According to DFT (LDA), a (10-10) film of PdTe2 (about 10 Å thick, with S for the outermost Te) has a calculated band gap of 0.00 eV. Measurements on bulk LiZnN (F-43m) find a band gap of 1.91 eV (at an unstated temperature). At the HSE06@PBE level, a (110)-oriented surface of LiZnN (lithium zinc nitride) [F-43m] (t_film = 8.6 Å) shows a calculated band gap of 1.65 eV. According to PBE+D3(BJ), the (110) surface of Si2N2O [Cmc21] (4.7 Å film) has a calculated band gap of 3.49 eV. At the DFT-PBEsol level, Ga3PO7 [R3m] shows a calculated band gap of 3.56 eV. At the DFT-PBE level, a (10-10)-oriented surface of Hf2S (dihafnium sulfide) [P63/mmc] (t_film = 11.7 Å) shows a calculated band gap of 0.00 eV. In experiments on Mg0.2Zn0.8O (alloy, wurtzite, P63mc), the optical gap is 3.75 eV (film, 300 K, nominal composition, Mg fraction 0.1725 by EDX, Tauc plot of absorption). At the r2SCAN+D4 level, the ordered Mg0.2Zn0.8O(100) surface [C2/m] (t_film = 17.4 Å) (remark: doubtful: the gap is so narrow that the bands may be crossed or inverted) shows a calculated band gap of 0.14 eV. At the DFT-PBEsol level, Hf2TiMoC4 [C2/m] shows a calculated band gap of 0.00 eV. According to DFT-PBEsol, AlAg3 [I4/mmm] has a calculated band gap of 0.00 eV. Experiment gives SrZn2P2 (P-3m1) a band gap of 1.7 eV (powder, diffuse reflectance). According to HSE06+D3(BJ), SrZn2P2 [C2/m] has a calculated band gap of 1.47 eV. At the GW (G0W0 from PBE) level, ordered Ga0.5Al0.5P0.75As0.25 [Cm] shows a calculated band gap of 2.06 eV. At the DFT (LDA) level, the Hg2AsI(11-20) surface [R3m] (t_film = 4.5 Å) shows a calculated band gap of 2.02 eV. Experimentally, WSSe (R3m) has an optical gap of 1.84 eV (film, 1 layer, photoluminescence band centre). According to PBE+D3(BJ), a sheet of WSSe [R3m] (3-layer) has a calculated band gap of 0.53 eV.